First-principles data

As measured, GeSe (Pnma) has a density of 5.6 g/cm³. At the r2SCAN+D4 level, GeSe in Cmcm, No. 63 shows a theoretical density of 5.47 g/cc and a formation energy with respect to competing phases of 73 meV/atom. According to evGW0 from r2SCAN, Hg2BeTe3 in Cmc21 has a minimum direct band gap (evGW0) of 1.34 eV. In the lab, Ga2Se3 (phase not stated) shows a cohesive energy of 3.37 eV per atom (heats of formation). According to r²SCAN, Ga2Se3 in C2/c, No. 15 has a theoretical density of 4.77 g/cc, a formation energy with respect to competing phases of 53 meV/atom and an energy of cohesion of 3.30 eV/atom. At the r2SCAN+rVV10 level, CuCo3Sc4 in P4/mmm, No. 123 shows a net magnetization of 0.16 μ_B/atom. At the r2SCAN+rVV10 level, half-Heusler YPdBi in F-43m shows a shear modulus of 44 GPa and a modulus of elasticity of 113 GPa. At the r²SCAN level, Pb2Cu2Ca3As4 in P-3m1, No. 164 shows a K0 of 40 GPa. According to r²SCAN, Zr7GeV16O56 in R-3, No. 148 has a formation energy of -2.81 eV/atom. At the r2SCAN+rVV10 level, FeTb2Si2 in C2/m, No. 12 shows a theoretical density of 7.38 g/cc, a formation energy with respect to competing phases of 30 meV/atom and a density of states at the Fermi energy of 0.45 per eV per atom. Experiment gives Na2Al2Si3O10 (C2) a volume of 12.96 Å³/atom (diffraction). At the r²SCAN level, Na2Al2Si3O10 in Fdd2 shows a volume of 15.4 Å³/atom. According to r²SCAN, LaAsTe in Pnma, No. 62 has a formation energy of -1.51 eV/atom. At the r²SCAN level, Ru5Ir7 in Cm shows a volume of 13.9 Å³/atom. At the HSE level, MoVKO6 in Pnma, No. 62 shows a volume of 14.6 Å³/atom. At the HSE06, as a correction to r2SCAN level, the (100) PrLaS3 surface in Pnma, No. 62 (remark: 4f levels left out) shows a HSE06 electron affinity of 4.76 eV and a HSE06 ionisation potential (IP) for the lowest-energy facet of 6.41 eV. According to HSE, AgErTe2 in P-421m, No. 113 (remark: 4f levels left out) has a calculated minimum vertical gap between the valence and conduction bands of 1.43 eV. At the the study of a defect (r2SCAN+rVV10, against HSE06's band edges) level, a substitutional Co impurity at the Ga site in GaCuTeSe in I212121, No. 24 shows an E_f(defect) at EF = (EV + EC)/2 for the most favorable chemical potentials of 0.23 eV. At the GGA-PBEsol level, Ti7SiN8 in Fm-3m shows a theoretical density of 5.41 g/cc, a formation energy with respect to competing phases of 144 meV/atom and a density of states at the Fermi energy of 0.49 per eV per atom.